DFT results

compound, symmetry, case, method, remark, result, experiment
Re1 S2 Se2 Ti1, "P6̄m2, #187", -, PBEsol, -, theoretical energy band gap 0.00 eV, -
Al1 Ga4 In2 N7, "Imm2, #44", -, PBE, -, theoretical energy band gap 0.86 eV, -
Bi1 Ga1 In2 S6, "R3, #146", -, SevenNet-0 (machine-learned potential), -, mean atomic volume 22.9 Å^3/atom, -
Cl1 O4 Sb1 Y4, "C2/m, #12", -, SevenNet-l3i5 (machine-learned potential), -, frequency of the lowest Γ-point optical mode (negative values denote imaginary frequencies) -37.22 1/cm, -
ordered Zr₀.₅Hf₀.₅O₂, "P4/mmm, #123", 15 GPa, PBEsol, without LO-TO splitting, top zone-centre optical mode 729 1/cm, -
Bi2 Mn3 Zr3, "R32, #155", ISPIN = 1, PBE, -, mean density of states in a window of roughly ±0.4 eV centred on EF 1.170 states/eV per atom; energy referenced to the solution from a ferromagnetic initial guess 284.5 meV per Mn atom, -
ordered Cd₀.₅Zn₀.₅Te, "R3m, #160", "(0001) biaxial strain, ε = -0.75%", HSE06@PBE, -, theoretical energy band gap 1.71 eV, -
Bi1 Cu1 Li2, "Fm3̄m, #225", 8 GPa, PBEsol, without LO-TO splitting, top zone-centre optical mode 391 1/cm, -
ZrMoN2, R-3m, -, PBE, -, mean atomic volume 11.1 Å^3/atom, -
Br2 H4 Mn1 O2, "C2/m, #12", "ε = +3% along [010], all other strain components zero", PBEsol, not the ground state, maximum spin magnetic moment on a single atom 4.442 Bohr magnetons; E_strain 1.287 meV/atom; stress along the uniaxial loading direction (positive for tension) 1.206 GPa, -
Cu1 H2 Na1 S2, "Pccm, #49", "(010) in-plane biaxial strain of +1%, no out-of-plane cell relaxation", r2SCAN, -, theoretical energy band gap 2.04 eV, -
rhombohedral LN, "R3c, #161", -, SevenNet-l3i5+D3(BJ) (machine-learned potential), -, mean atomic volume 10.8 Å^3/atom, "volume 10.62 Å³/atom (293 K, diffraction)"